Calculated properties

| compound | space group | functional | remark | cell volume per atom [A^3/atom] | experiment |
|---|---|---|---|---|---|
| ordered Hf0.75Zr0.25O2 | P21, no. 4 | SevenNet-l3i5 (machine-learned potential) | - | 11.8 | - |
| As2 Ga1 Sc1 | P3m1, no. 156 | DFT-r2SCAN | - | 25.7 | - |
| ordered Ga0.5Al0.5N | P3m1, no. 156 | PET-OMAD-S+D3(BJ) (machine-learned potential) | - | 10.7 | - |
| Pt2 S6 Sn1 | C2/m, no. 12 | PET-OMAD-S+D3(BJ) (machine-learned potential) | doubtful: it relaxed to a cell whose proportions differ from the given one's by over 8% | 18.4 | - |
| Co3 Fe1 | Pmmm, no. 47 | DFT-PBEsol | - | 10.6 | - |
| Cd3 Se1 Te2 | P3m1, no. 156 | MACE-MPA-0 (machine-learned potential) | - | 34.6 | - |
| ordered In0.75Al0.125Ga0.125Se | P-42m, no. 111 | PET-OMAD-S (machine-learned potential) | - | 25.5 | - |
| Pb3 Se1 Sn1 Te3 | P4/mmm, no. 123 | DFT-PBE | - | 33.5 | - |
| eta-AuSn4 | Ccce | DFT-PBEsol | - | 24.9 | AuSn4 (Aea2): volume = 24.84 Å³/atom (diffraction) |
| Nb1 O4 Sr3 | Pm-3m, no. 221 | DFT-r2SCAN | - | 15.2 | - |
| Ga3As2Sb | P3m1 | DFT-PBE | - | 26.0 | - |
| In1 O2 S2 Ta1 | Cmmm, no. 65 | DFT-PBE | - | 17.0 | - |